First-principles data

rock-salt SnAs (space group Fm-3m), P substituting for As, 1 in 16 / DFT-r2SCAN / density of states within about 0.4 eV of the Fermi energy 0.334 states/eV per atom
FeSi-type RuGe(001), 7.2 Å slab / DFT-PBEsol / nearest-neighbor distance averaged over all atoms 2.465 Å / distance between the top and bottom atomic planes of the slab 5.730 Å / minimum atomic pair distance r$_{min}$ 2.458 Å
LaBi$_3$Al$_4$O$_{12}$ (space group Im$\bar{3}$m) / TPSS / hole effective mass (harmonic mean over directions) 1.203 m₀
InGaSSe (space group P3m1), sheet, 1 layer / HSE06@PBE / calculated energy band gap 2.19 eV
IrPtSi$_2$(010) (space group Pmc2$_1$), 12.0 Å slab / optB88-vdW (remark: doubtful: it includes the strain energy of another functional's geometry) / surface formation energy 2.33 J/m2
WVC2 (space group Pmm2), B substituting for C (next to 4 V and 2 W), 25% B / DFT-r2SCAN / a-axis lattice constant 2.805 Å / lattice constant b 2.888 Å / lattice parameter c 5.003 Å / average distance from the dopant site to its 6 nearest neighbors 2.182 Å / ΔV$_{atom}$/V$_{atom}$ 2.491 %
ordered W$_{0.5}$Mo$_{0.5}$Se$_2$ (space group C2/m), atomically thin sheet, layer number N = 1 / r2SCAN+rVV10 / cleavage energy 0.36 J/m2
hexagonal LaCl$_3$(0001), 6.6 Å slab / DFT-PBE / calculated energy band gap 3.34 eV [expt.: bulk LaCl3 (P63/m): optical gap = 6.53 eV (10 K, luminescence excitation spectrum)]
NbWTa2S6Se2 (space group Pm) / DFT (LDA) (remark: doubtful: it includes the strain energy of another functional's geometry) / enthalpy of formation -1.08 eV per atom
orthorhombic FeSe$_2$(010), 14.5 Å slab / DFT-HSE06 (remark: doubtful) / calculated minimum direct band gap 1.002 eV
In$_2$Mn$_2$O$_7$ (space group Fd$\bar{3}$m), neutral oxygen vacancy defect (v$_{\mathrm{O}}$) (2-fold site), simulation box of 44 atoms / DFT-PBE (remark: doubtful: the moment doesn't fit the electron count, so bands are partly filled on this k-mesh) / calculated largest energy gap near the Fermi level 0.253 eV / calculated E$_{gap}$ (HOMO-LUMO) 0.000 eV
CdZn$_5$S$_3$Se$_3$ (space group P3m1) / DFT-r2SCAN / enthalpy of formation -0.86 eV per atom